{"formula": "ordered CsCdCl1.5Br1.5", "sg": "#187", "xc": "PBE", "volume [Å³/atom]": 35.3}
{"formula": "MgCdSe2", "sg": "P63mc", "xc": "PBE", "volume [Å³/atom]": 28.4}
{"formula": "AlIn5N6", "sg": "#157", "xc": "PBEsol", "volume [Å³/atom]": 14.5}
{"formula": "ordered In0.75Al0.25N", "sg": "#6", "xc": "PET-OMAD-S (machine-learned potential)", "volume [Å³/atom]": 14.1}
{"formula": "Ta4Co8Al3Ag", "sg": "#139", "xc": "PBE", "volume [Å³/atom]": 13.3}
{"formula": "BaSrBi6", "sg": "P4/mmm", "xc": "PBE", "volume [Å³/atom]": 33.8}
{"formula": "GaAlNP", "sg": "#31", "xc": "PET-OMat-S (machine-learned potential)", "volume [Å³/atom]": 15.7}
{"formula": "ordered CdSe0.5S0.5", "sg": "#31", "xc": "Stillinger-Weber (force field)", "volume [Å³/atom]": 26.2}
{"formula": "NbW6", "sg": "C2/m", "xc": "PET-OMat-S (machine-learned potential)", "volume [Å³/atom]": 16.4}
{"formula": "RbAsO3", "sg": "#221", "xc": "LDA", "volume [Å³/atom]": 11.5}
{"formula": "PtTe", "sg": "#166", "xc": "PBE", "volume [Å³/atom]": 23.7, "experiment": "volume 22.65 Å³/atom (diffraction)"}
{"formula": "ordered Ga0.5Al0.5BN2", "sg": "#8", "xc": "PET-OMat-S+D3(BJ) (machine-learned potential)", "volume [Å³/atom]": 8.3}